Simulation summary

GGA-PBE gives τ-boride Ni21B6Sn2 a net moment of 0.01 μB per atom. PBE+D3(BJ) predicts that MgSn7O8 (space group I4mm) (remark: doubtful: the gap is so narrow that the bands may be crossed or inverted) has a calculated smallest direct gap of 1.204 eV. GGA-PBEsol gives cubic PbZrO3 (space group Pm-3m) a calculated band gap of 2.30 eV. r²SCAN predicts that WSiC2 (space group Cm) has a lattice constant a of 26.91 Å, a lattice constant b of 3.086 Å, a lattice constant c of 5.601 Å, a density of 8.438 g/cm³, a mean distance to the nearest neighbour of 1.919 Å and a β of the conventional cell of 93.47 °. EAM (force field) predicts that PtAg2Cu3 (space group P4mm) (remark: doubtful: it relaxed to a cell whose proportions differ from the given one's by over 8%) has a bulk modulus of 125 GPa. rev-vdW-DF2 predicts that a 2D sheet of ordered Sn0.5Ge0.5S (-1.5% uniaxial strain in its plane, at right angles to a shortest lattice vector) has an energy relative to the unstrained cell of 0.444 meV/atom and a uniaxial stress, positive in tension of -0.370 N/m. PBE+D3(BJ) gives ordered Hf0.5Ti0.5Br2.5Cl1.5 (space group P1) (-1.5% biaxial strain in the (001) plane) an energy relative to the unstrained cell of 1.518 meV/atom and a mean in-plane stress, positive in tension of -0.477 GPa. r²SCAN predicts that beta-NaS (space group P63/mmc) (+1% biaxial strain in the (0001) plane) has an energy relative to the unstrained cell of 0.895 meV/atom and a mean in-plane stress, positive in tension of 0.730 GPa. WC predicts that Cs2LiInI6 (space group P4/mmm) (on the lattice of Cs2LiGaI6) has a density of states within about 0.2 eV of the Fermi level of 0.239 states/eV per atom. DFT-LDA predicts that Mo2VReS8 (space group Pmm2) (-2.4% biaxial strain in the (010) plane) has a density of states within about 0.4 eV of the Fermi level of 0.389 states/eV per atom. PET-MAD-S 1.6 (machine-learned potential) predicts that W2MoN3 (space group R3) has an elastic constant C44 of 46.53 GPa. WC predicts that Cs4HFCl2 (space group Cmmm) (remark: doubtful) has a mean electron mass of 0.83 electron masses. TPSS predicts that tetragonal perovskite BTO (+2% biaxial strain in the (001) plane) has a calculated band gap of 2.01 eV. Measurements on unstrained BaTiO3 (perovskite, P4mm) find a band gap of 3.3 eV (approximate). DFT-LDA gives Mn3HgSTe3 (space group P3m1) (on the lattice of Mg3HgSTe3) a largest spin moment on one atom of 4.308 μB. DFT-LDA gives molybdenum sulfide selenide (space group P-6m2) (-0.75% biaxial strain in the (0001) plane) a calculated band gap of 0.37 eV. Experiment gives MoSeS (P3m1) an optical gap of 1.68 eV (film, 1 layer, photoluminescence). MACE-MPA-0 (machine-learned potential) gives zinc-blende AlP (space group F-43m) (+1.6% biaxial strain in the (110) plane) a volume of 21.1 Å³ per atom.